| Compound | Symmetry | Case | observed | Theory | Remark | Result |
|---|---|---|---|---|---|---|
| N2 O3 Zr3 | Cmcm, orthorhombic | - | - | GGA-PBEsol | - | lowest ω_opt(Γ) (< 0 if imaginary) 112.0 cm-1; orientation-averaged phonon thermal conductivity at room temperature 14.55 W/mK; isotropic average of the lattice thermal conductivity tensor at room temperature in the absence of isotopic disorder 14.70 W/mK |
| Cr1 Si1 Te3 | R-3, rhombohedral | ε_[1-100] = +1.6%, uniaxial | unstrained Cr1 Si1 Te3 (layered rhombohedral R-3): band gap 0.4 eV (single crystal, 300 K, UV-visible absorption) | PBEsol+DMFT | - | calculated band-gap energy 0.54 eV |
| In1 S1 Tl1 | Cmcm, orthorhombic | - | - | r²SCAN+SOC | - | calculated band-gap energy 0.00 eV |
| Cs1 N4 Rb1 V2 | F-43m, cubic | ε_[110] = +2%, uniaxial | - | PET-OMAD-S (machine-learned potential) | - | strain-induced change in total energy 2.356 meV atom⁻¹; longitudinal stress in uniaxial tension (+) or compression (−) 2.163 GPa |
| Ga3Al2P3As2 | Imm2 | - | - | MACE-MPA-0 (machine-learned potential) | - | shear modulus (VRH average) 41.71 GPa; Hill-averaged Young's modulus 107.1 GPa; Hill-averaged Poisson ratio 0.284; Vickers hardness (empirical model) 6.298 GPa; aggregate compressional wave velocity VP 5.997 km s⁻¹; shear sound speed (polycrystalline) 3.293 km s⁻¹ |
| ordered MgS0.6Se0.4 | Cm, monoclinic | biaxial ε∥ = +2.4%, (001) plane | - | r²SCAN | - | calculated smallest direct gap 3.530 eV |
| Cu1 Mg1 P1 | P63mc, hexagonal | - | - | MS1 | - | calculated band-gap energy 0.59 eV |
| Cd1 Te1 | P3m1, trigonal | - | Cd1 Te1 (F-43m): volume 34.01 Å³/atom (diffraction) | PET-OMAD-S (machine-learned potential) | - | volume per atom 34.3 Å^3/atom |
| O1-NiO2 | P-3m1, trigonal | - | - | HSE06+D3 | - | lowest ω_opt(Γ) (< 0 if imaginary) 575.7 cm-1 |
| Br2 Pd1 Te1 | P21/m, monoclinic | - | - | r²SCAN+D3(BJ) | - | volume per atom 26.3 Å^3/atom |
| Ba1 Hf1 P2 | R-3m, rhombohedral | - | - | r²SCAN | - | volume per atom 24.5 Å^3/atom |
| O3 Sc2 | Pbcn, orthorhombic | - | O3 Sc2 (cubic, Ia-3): band gap 6.0 eV | r²SCAN+SOC | - | calculated smallest direct gap 4.192 eV |
| Al2 As2 In1 N1 | P3m1, trigonal | (0001) plane strained biaxially by -1.5%, remaining dimensions unchanged | - | r²SCAN | - | mean nearest-neighbor separation 2.191 Å; minimum first-shell coordination distance d_min of In 2.283 Å; maximum first-shell In–neighbour separation r_max 2.283 Å |
| Li2 Y1 Zr1 | Fm-3m, cubic | - | - | rev-vdW-DF2 | - | formation energy from the elements 0.33 eV/atom |
| Au1 Ta1 | P4/mmm, tetragonal | at the lattice parameters of TaPt | - | r²SCAN | - | phonon-limited in-plane resistivity ρab at room temperature 8.640 μΩ-cm; phonon-limited resistivity along the c axis at room temperature 15.03 μΩ-cm; EPC constant λ 0.449; average distance an electron travels between collisions at room temperature 8.496 nm |
| Ag1 Ba1 S1 Se2 Y1 | Cmcm, orthorhombic | - | - | GGA-PBEsol | - | ⟨ε∞⟩ 7.518; directionally averaged long-wavelength refractive index 2.742 |
| Hf1 Ni1 P1 | P-6m2, hexagonal | (0001) plane strained biaxially by +2.4%, remaining dimensions unchanged | - | r²SCAN | without LO-TO splitting | highest phonon wavenumber at q = 0 (without LO–TO splitting) 392 cm-1 |
| Al1 Ga1 N1 P1 | P1, triclinic | ε_[100] = +0.75%, uniaxial | - | r²SCAN | - | volume per atom 15.3 Å^3/atom |
| F3 Pt1 | R-3c, rhombohedral | - | - | HSE12s | doubtful: it relaxed to a cell whose proportions differ from the given one's by over 8% | electronic density of states near the Fermi level (within about 0.2 eV) 0.292 states/eV per atom |
| Hg4 Mg1 S1 Te4 | Imm2, orthorhombic | - | - | MACE-MPA-0 (machine-learned potential) | - | lowest ω_opt(Γ) (< 0 if imaginary) 18.68 cm-1 |
| S1 Sb4 Se4 Te1 | P2/m, monoclinic | biaxial ε∥ = -1%, (001) plane | - | LDA | - | volume per atom 25.7 Å^3/atom |
| O1 Sr1 | P63/mmc, hexagonal | - | O1 Sr1 (rocksalt, Fm-3m): bulk modulus 88 GPa (adiabatic) | GGA-PBEsol | - | compression modulus 90 GPa |
| B1 In3 P3 Sb1 | P3m1, trigonal | - | - | RPA@r²SCAN | - | formation energy from the elements 0.15 eV/atom |
| F6 Mo1 Na1 Tl2 | Fm-3m, cubic | biaxial ε∥ = +2%, (111) plane | - | DD-r²SCANH | - | calculated band-gap energy 4.55 eV |